{"formula": "Hf2Ge", "sg": "I4/mcm", "case": "under uniaxial strain of -0.5% in the [110] direction", "expt.": "unstrained Hf2Ge (I4/mcm): band gap 0 eV (metallic, no gap)", "xc": "r2SCAN meta-GGA", "calculated energy band gap [eV]": 0.00}
{"formula": "Mo2PtB2", "sg": "Immm", "case": "keeping the Mo2CoB2 lattice", "xc": "optPBE-vdW", "calculated energy band gap [eV]": 0.00}